First-principles data

Compound, Symmetry, System, Functional, Remark, Result, lab value
w-BN, -, -, LDA, -, direction-averaged hole mass mh (harmonic mean) 0.702 m_0, -
TiPtCoAl, P4mm, -, PBEsol, -, average volume per atom 14 Å3/atom, -
cristobalite-type BPO4, I-4, +1.5% biaxial strain in the (100) plane, PET-OMAD-S+D3(BJ) (machine-learned potential), -, average volume per atom 11 Å3/atom, unstrained BPO4 (I-4): volume 10.38 Å³/atom (diffraction)
InNaO₂, #166, -, PBEsol, without LO-TO splitting, ω_max(Γ) 474 cm-1, -
InN₂Sc, #156, -, PBE0, -, computed minimum vertical band gap 3.203 eV, -
Mg3Sb2, P-3m1, at 3 GPa, PBEsol, -, relative change in volume ΔV/V0 -5.678 %, -
TiRu2Al, P4/mmm, -, PBEsol, -, phonon-limited basal-plane resistivity at 300 K 12.82 μΩ-cm; c-axis resistivity due to electron-phonon scattering at 300 K 7.877 μΩ-cm; λ 0.287; electron mean free path at 300 K 10.40 nm, -
As₃BiY₄, #221, -, PBEsol, -, GH 48.26 GPa; VRH-averaged elastic modulus E 119.3 GPa; ω_max(Γ) of the simulation cell 213.0 cm-1; formation energy referenced to the Fm3̄m phases of YAs and YBi 73.19 meV per atom; Poisson's ratio (Voigt–Reuss–Hill average) 0.236; polycrystalline longitudinal elastic wave velocity vl 4.659 km/s, -
AlN₂Sc, #115, under biaxial strain of +1% in the (001) plane, PBE, -, strain energy Es 1.292 meV per atom; half-trace of the in-plane stress tensor (compression negative) 1.692 GPa, -
AlB2-type B₂Y, #191, at 8 gigapascals, PET-OMAD-S (machine-learned potential), -, GH 152.1 GPa; VRH-averaged elastic modulus E 355.4 GPa; second-order elastic constant C11 376.4 GPa; second-order elastic constant C12 79.55 GPa; second-order elastic constant C13 89.68 GPa; second-order elastic constant C33 339.5 GPa, -
C₃Si₂Ti, #156, -, PET-OMat-S (machine-learned potential), -, bulk elastic modulus 183 GPa, -
P₂Ru, #71, -, PBEsol, -, crystal density 6.184 g/cm3; mean nearest-neighbour distance 2.367 Å; unit-cell parameter a 3.868 Å; unit-cell edge length b 4.340 Å; lattice parameter c 5.215 Å; P-site bond length averaged over the 3 nearest neighbours 2.387 Å, "P2Ru (loellingite, Pnnm): density 6.26 g/cm³ (298 K)"